| formula | symmetry | case | experiment | functional | remark | net moment [μB/atom] |
|---|---|---|---|---|---|---|
| MoMnN₂ | P-6m2, #187 | at 3 GPa | - | HSEsol | - | 0.00 |
| VPbGe₂ | R3m, #160 | - | - | DFT-PBE | not the ground state | 0.58 |
| antiperovskite SnCo₃C | - | -2.4% biaxial strain in the (001) plane | - | WC | - | 0.22 |
| bcc Fe | - | - | saturation moment per atom = 2.219 μB (bcc) | DFT-PBEsol | - | 2.12 |
| Cr₄S₃Se₃ | R3, #146 | - | - | DFT-r2SCAN | - | 0.00 |
| NiPdCoFe | Pmm2, #25 | - | Fe0.25Co0.25Ni0.25Pd0.25 (alloy, Fm-3m): saturation moment per atom = 1.458 μB (50 K, isothermal magnetization curve) | DFT-PBEsol | - | 1.36 |
| MgZnV2F10 | C2 | - | - | WC | - | 0.29 |
| ReMo₂TiS₈ | P3m1, #156 | - | - | PBE+D3(BJ) | - | 0.05 |